Cu7Pt5 in Cmmm, lattice parameters set to Ni5Cu7 values / r2SCAN meta-GGA / bulk elastic modulus 496 GPa
Pt2CuPbO6 in Cmmm, lattice parameters set to PbPdPt2O6 values / mTASK / computed band gap 0.00 eV
C34H54Te2 in P-1 / HISS / electron effective mass 3.87 m₀
antimony arsenide in C2/c / HSE12s (remark: doubtful: it includes the strain energy of another functional's geometry) / E − E(Imm2 ordering) 14.73 meV atom⁻¹
CrZrSe4 in P2/m / r2SCAN+rVV10 / volume 22.8 A^3/atom
ZrTi2SiGe5 in C2 / DFT (PBEsol) / E_f -0.54 eV atom⁻¹
iron indium sulfide in I-4, ε_biax = -0.5% in the (110) plane / vdW-DF2 / computed band gap 0.00 eV [lab value: unstrained FeIn2S4 (alloy, Fd-3m): band gap = 1.46 eV (20 K, optical transmission)]
C6H9InF3NO in P21/c / r2SCAN+D3(BJ) (remark: doubtful) / hole effective mass mh* harmonically averaged over directions 7.121 m₀
Li2C2N2SeS in P1 / HSE06 hybrid DFT / computed band gap 5.30 eV
ZnCuHf in P-62m / SevenNet-0 (machine-learned potential) (remark: without LO-TO splitting) / top zone-centre optical mode 198 cm^-1
TiInTlKCl6 in R3, ε_biax = -1% in the (11-20) plane / HSE06 hybrid DFT / computed band gap 2.60 eV
Ni6PtCo in P-6m2 / PBEsol+SOC / magnetization M 0.73 μB per atom
Sc3O4Br in P4/mmm / mTASK / computed band gap 3.63 eV
AlB2NSb2 in P3m1 / HSE06 hybrid DFT / E_f 0.01 eV atom⁻¹
Cd2Ga3 in R-3m / HSE06 hybrid DFT / computed band gap 0.00 eV
hexagonal tungsten carbide in P-6m2, +2.4% strain applied along the [1-100] axis / PET-MAD-S 1.6 (machine-learned potential) / strain-induced change in total energy 9.579 meV atom⁻¹ / stress along the uniaxial loading direction (positive for tension) 12.32 GPa
gurimite (barium orthovanadate), ε = +1% along [1-100], all other strain components zero / r2SCAN meta-GGA / average nearest-neighbor distance 1.933 angstrom / minimum first-shell coordination distance d_min of V 1.704 angstrom / maximum distance from V to its first-shell neighbors 1.724 angstrom
InZr3N2 in P6_3/mmc / r2SCAN meta-GGA / E_f -1.48 eV atom⁻¹
CdCu2SiS3Se in Cm / revTPSS / computed band gap 0.97 eV
Co3Fe2Ni2 in R3m / MEAM (force field) / c44 76.99 GPa / νH 0.322 / longitudinal wave velocity of the polycrystalline aggregate 6.069 km s⁻¹ / S-wave velocity of the polycrystalline material 3.110 km s⁻¹ / elastic Debye temperature θD 462.4 K
Ag3CuTi4Zr4 in I4mm / r2SCAN+SOC / density of states N(E) averaged over approximately EF ± 0.4 eV 0.834 states/eV per atom
SnRh2Np2 in P4/mbm / PET-OMat-S (machine-learned potential) / c44 36.02 GPa / νH 0.372 / longitudinal wave velocity of the polycrystalline aggregate 3.521 km s⁻¹ / S-wave velocity of the polycrystalline material 1.587 km s⁻¹ / elastic Debye temperature θD 193.9 K
Al2GaLuO6 in P4/mmm / r2SCAN meta-GGA / D_calc 6.805 g/cc / average nearest-neighbor distance 1.968 angstrom / cell parameter a 5.133 angstrom / unit cell dimension c 3.655 angstrom / Ga-site bond length averaged over the 12 nearest neighbours 2.576 angstrom
Na2GeBr3Cl2I in Cm / DFT (PBEsol) / computed Eg (direct) 0.928 eV